First-principles data

Crystal  Space group  Case  Method  Remark  Result  experimental value
Hg4 O25 Ta4 Ti6  P-1  species: Hg, start: crystal  r²SCAN+U  -  first-step mass loss due to Hg release 9.1 %  -
Al2 Cd1 Sb4 Si1  I-42m  -  an optimally tuned hybrid with spin-orbit coupling  -  calculated band gap 1.32 eV  -
MgInAsTe  Pmn21  -  r²SCAN+rVV10  -  average volume per atom 30.5 Å3/atom  -
AlGeH3CO3  R-3  -  HSE06  -  calculated min. direct gap 6.00 eV  -
Rb4Ir4Pt4Ge3SiAs4  P4mm  -  r2SCAN  -  formation energy per atom -0.52 eV per atom  -
Cs1 Hf6 N12 Rb1 Sc4  P2/m  -  r2SCAN  with most of the surface rearranged  elongation of the equilibrium crystal shape 1.32  -
cesium bismuth molybdate (CsBiMo2O8)  Pccm  (102) surface  r2SCAN  -  surface formation energy 0.24 J m-2  -
Al2 Be1 Co1 Ti2  Cmcm  -  r2SCAN  -  formation energy per atom -0.38 eV per atom  -
Ba1 Cd2 Pd2  I4/mmm  -  r2SCAN  -  average volume per atom 24.0 Å3/atom  -
D03 TaW3(331) slab  -  -  r²SCAN+rVV10  -  work function 4.50 eV  -
Ni5 O12 Ta3  R3c  -  r2SCAN  -  K0 183 GPa  -
Bi2 Ca9 Te6  Cmc2_1  -  HSE06  -  calculated min. direct gap 1.17 eV; calculated Eg (with SOC) 0.94 eV  -
Ga3 Ge1 Ni3 Zn1  R-3m  -  OFR2  -  formation energy per atom -0.32 eV per atom  -
MgO  P63/mmc  -  r2SCAN  -  average volume per atom 9.3 Å3/atom  MgO (Fm-3m): volume 9.34 Å³/atom (300 K, diffraction)
CuNbS3  Pnma  (001) surface  r2SCAN  -  surface formation energy 0.16 J m-2  -
Co4 Mg3 Mn1 Ni1  Imma  -  r2SCAN  -  site magnetic moment (max.) 3.43 μ_B; μ_0M_s 0.95 T; magnitude of the spin polarization at the Fermi level 38 %; energy change from FM to the most stable non-FM ordering 39 meV per magnetic atom  -
RbIO3  R3m  -  r2SCAN  -  magnetization M 0.00 μ_B/atom  -
AcBiO2Te  I4mm  -  HSE06  -  calculated band gap 1.26 eV  -
ZrGeO4  I41/a  -  PBEsol  -  K0 223 GPa  bulk modulus 238 GPa
Cs2AgAsTe4  Fddd  (013) surface  r²SCAN+rVV10  -  surface formation energy 0.23 J m-2  -
TlNbO3  Fd-3m  -  r2SCAN  -  ρ 7.55 g/cm^3; cohesive energy 5.71 eV per atom  -
Mn1 N18 Nb35(001) slab  Cm  -  PBEsol  -  surface formation energy 2.93 J m-2  -
Bi2 O13 Zr5  P2_1/c  -  HSE06  -  calculated min. direct gap 3.64 eV  -
hafnium(IV) nitride (Hf3N4)  R-3m  -  r2SCAN  -  K0 210 GPa  Hf3N4 (I-43d): bulk modulus 227 GPa (powder, compression measurements)